{"compound": "HgCdBeS3", "space_group": "No. 156", "method": "DFT-r2SCAN", "formation energy [eV atom⁻¹]": -0.63}
{"compound": "GaZr2C", "space_group": "No. 166", "method": "HISS", "remark": "doubtful: it includes the strain energy of another functional's geometry", "energy relative to the R3m phase [meV atom⁻¹]": -18.28}
{"compound": "InHf2N", "space_group": "No. 166", "method": "DFT-PBEsol", "bulk resistivity at room temperature [μΩ·cm]": 21.9}
{"compound": "NbCaSbO6", "space_group": "No. 8", "method": "optPBE-vdW", "formation energy [eV atom⁻¹]": -2.52}
{"compound": "PtFe", "space_group": "No. 129", "method": "SevenNet-0 (machine-learned potential)", "remark": "doubtful: it relaxed to a cell whose proportions differ from the given one's by over 8%", "formation energy [eV atom⁻¹]": -0.15, "expt.": "PtFe (P4/mmm): formation enthalpy -46 kJ/mol (high-temperature direct synthesis calorimetry)"}
{"compound": "CaF2-type CoSi2", "system": "under biaxial strain of +3% in the (110) plane, other dimensions fixed", "method": "DFT-PBEsol", "DOS near EF (about ±0.2 eV) [states/eV per atom]": 0.375, "mean Fermi speed [10⁵ m/s]": 6.961, "polarization-averaged intraband plasma energy [eV]": 6.181, "direction-averaged resistivity scaling figure of merit (ρ0λ) [10⁻¹⁶ Ω m²]": 9.542, "energy difference ΔE with respect to the unstrained lattice [meV atom⁻¹]": 28.87, "average in-plane normal stress (+ tensile, − compressive) [GPa]": 11.38, "expt.": "unstrained CoSi2 (Fm-3m): plasma energy 5.8 eV (optical)"}
{"compound": "ZnTa3B8", "space_group": "P6/mmm", "method": "DFT-HSE06", "cell volume per atom [Å³ per atom]": 9.2}
{"compound": "FeAsTe", "space_group": "No. 14", "system": "-2% [010] uniaxial strain", "method": "HISS", "computed lowest direct bandgap [eV]": 1.807, "energy difference ΔE with respect to the unstrained lattice [meV atom⁻¹]": 5.742, "tension-positive uniaxial stress [GPa]": -5.333}
{"compound": "La4Mg3Ca3", "space_group": "No. 10", "method": "PET-MAD-S 1.6 (machine-learned potential)", "remark": "doubtful", "Hill shear modulus [GPa]": 13.50, "Hill-averaged Young's modulus [GPa]": 34.61, "polycrystalline Poisson's ratio ν (Hill average)": 0.282, "longitudinal sound velocity vl (polycrystalline) [km/s]": 3.477, "polycrystalline shear wave velocity [km/s]": 1.916, "elastic-constant Debye temperature TD [K]": 196.6}
{"compound": "PdNi3Nb4Hf4", "space_group": "No. 107", "method": "DFT-r2SCAN", "density [g/cm3]": 11.09, "average distance from each atom to its closest neighbor [Å]": 2.687, "a-axis lattice constant [Å]": 4.750, "length of lattice vector c [Å]": 18.16, "average distance d_avg from Pd to the 14 nearest atoms [Å]": 2.951, "average distance d_avg from Ni to the 14 nearest atoms [Å]": 2.940}
{"compound": "Na2RbAs", "space_group": "No. 166", "method": "DFT-r2SCAN", "formation energy [eV atom⁻¹]": -0.48}
{"compound": "Pb3Sn3Si2", "space_group": "No. 156", "system": "under biaxial strain of +1% in the (0001) plane, other dimensions fixed", "method": "PET-OMat-S (machine-learned potential)", "minimum optical phonon frequency ω_min at the Γ point (imaginary modes negative) [cm⁻¹]": 19.18}